Simulation summary

With r2SCAN+SOC, we obtain for pyrite-type PdS2 a mean atomic volume of 17.3 Å³ per atom. In the lab, PdS2 (Pbca) shows a volume of 18.99 Å³/atom (diffraction).
With rigid-ion Morse (force field), we obtain for ilmenite-type MnO3Sn (biaxially strained by +3% in the (0001) plane) a mean atomic volume of 12.6 Å³ per atom. When unstrained MnO3Sn (R-3) is measured, the volume is 12.02 Å³/atom (diffraction).
Calculations on GaAl7N8 (space group Pmm2) with SevenNet-0 (machine-learned potential) yield a mean atomic volume of 10.8 Å³ per atom.
Calculations on anti-CdI2-type CTa2 with r2SCAN meta-GGA yield a mean atomic volume of 13.8 Å³ per atom. Experimentally, it has a volume of 13.77 Å³/atom (293 K, diffraction).
With DFT-LDA, we obtain for Ag2AlCu (space group #156) (at a pressure of 5 GPa) a mean atomic volume of 14.2 Å³ per atom.
Calculations on AsIn (space group #194) (at a pressure of 4 GPa) with DFT (PBEsol) yield a mean atomic volume of 21.8 Å³ per atom. Experimentally, AsIn (F-43m) at ambient pressure has a volume of 27.79 Å³/atom (diffraction).
Calculations on C4Ge2Si5Sn (space group #156) (biaxially strained by +0.5% in the (10-10) plane) with r2SCAN meta-GGA yield a mean atomic volume of 14.5 Å³ per atom.
With MACE-MPA-0 (machine-learned potential), we obtain for tetragonal BaO2 (biaxially strained by -1.6% in the (100) plane) a mean atomic volume of 17.1 Å³ per atom. In the lab, unstrained BaO2 (I4/mmm) shows a volume of 16.52 Å³/atom (diffraction).
Calculations on AsGaInN (space group #156) (+2.4% uniaxial strain parallel to [11-20]) with DFT (PBEsol) yield a mean atomic volume of 19.1 Å³ per atom.
With GFN1-xTB (tight binding), we obtain for CGeSi2 (space group #160) (biaxially strained by +3% in the (0001) plane) a mean atomic volume of 18.4 Å³ per atom.
With DFT (PBE), we obtain for α-Y (at a pressure of 4 GPa) a mean atomic volume of 30.1 Å³ per atom. Experiment gives Y (P63/mmc) at ambient pressure a volume of 33.79 Å³/atom (diffraction).
With DFT (PBE), we obtain for AlAsInP (space group #160) (biaxially strained by +0.8% in the (11-20) plane) a mean atomic volume of 25.2 Å³ per atom.
With MACE-MPA-0 (machine-learned potential), we obtain for AlCoRuSn (space group #99) a mean atomic volume of 14.3 Å³ per atom.
With r2SCAN meta-GGA, we obtain for Ru2GeSi (space group P21) (-1.5% uniaxial strain along [010]) a mean atomic volume of 13.6 Å³ per atom.
With DFT (PBEsol), we obtain for L11 CuNi (at a pressure of 2 GPa) a mean atomic volume of 10.6 Å³ per atom.
Calculations on W3MoGeSi7 (space group Cm) (+1.2% biaxial strain in the (001) plane) with r2SCAN meta-GGA yield a mean atomic volume of 13.9 Å³ per atom.
Calculations on MnB2 (space group P6/mmm) (-1.6% biaxial strain in the (0001) plane) with PET-OMat-S (machine-learned potential) yield a mean atomic volume of 7.4 Å³ per atom. Experimentally, unstrained MnB2 (P6/mmm) has a volume of 7.92 Å³/atom (diffraction).
With DFT (PBEsol), we obtain for AlB2InSb4 (space group #8) (biaxially strained by -1% in the (001) plane) a mean atomic volume of 24.2 Å³ per atom.
With PET-OMat-S (machine-learned potential), we obtain for Os3NiSb3As5 (space group Pm) (-2% biaxial strain in the (001) plane) a mean atomic volume of 18.4 Å³ per atom.
Calculations on ordered Hf0.5Zr0.5 (space group #65) (at a pressure of 4.5 GPa) with DFT (PBE) yield a mean atomic volume of 21.7 Å³ per atom.
With rigid-ion Morse (force field), we obtain for GeO4Ti (space group #31) a mean atomic volume of 9.9 Å³ per atom.
With DFT (PBEsol), we obtain for NiSbTe4 (space group #10) a mean atomic volume of 25.9 Å³ per atom.
Calculations on O3PbZr (space group #62) with MACE-MPA-0 (machine-learned potential) (remark: doubtful) yield a mean atomic volume of 14.6 Å³ per atom. Measurements on O3PbZr (Pbam) find a volume of 14.27 Å³/atom (100 K, diffraction).
Calculations on NiO (space group #166) with MACE-MPA-0 (machine-learned potential) yield a mean atomic volume of 9.6 Å³ per atom. Measurements on NiO (Fm-3m) find a volume of 9.11 Å³/atom (diffraction).
Calculations on purple plague (AuAl2) (space group Fm-3m) (+0.5% uniaxial strain along [111]) with PET-OMAD-S (machine-learned potential) yield a mean atomic volume of 18.1 Å³ per atom. Measurements on unstrained AuAl2 (Fm-3m) find a volume of 18.00 Å³/atom (diffraction).
With r2SCAN meta-GGA, we obtain for GeSiO4 (space group P21/c) a mean atomic volume of 8.5 Å³ per atom.
Calculations on vacancy-ordered double perovskite Cs2TeCl6 (space group Fm-3m) with PET-OMAD-S (machine-learned potential) yield a mean atomic volume of 31.6 Å³ per atom. When it is measured, the volume is 31.65 Å³/atom (diffraction).
Calculations on Cr3Si (space group #223) with DFT (PBEsol) yield a mean atomic volume of 11.1 Å³ per atom. Measurements on Cr3Si (Pm-3n) find a volume of 11.81 Å³/atom (diffraction).
Calculations on BaBrI (space group #216) (at a pressure of 2 GPa) with MACE-MPA-0+D3(BJ) (machine-learned potential) yield a mean atomic volume of 39.7 Å³ per atom.
With DFT (PBE), we obtain for nickeline (AsNi) (biaxially strained by -3% in the (0001) plane) a mean atomic volume of 14.1 Å³ per atom. As measured, unstrained AsNi (P63/mmc) has a volume of 14.07 Å³/atom (diffraction).
Calculations on CoRu5 (space group #164) (biaxially strained by -1.5% in the (0001) plane) with DFT (PBE) yield a mean atomic volume of 13.0 Å³ per atom.
Calculations on FeNi6Pt (space group #225) with EAM (force field) yield a mean atomic volume of 11.1 Å³ per atom.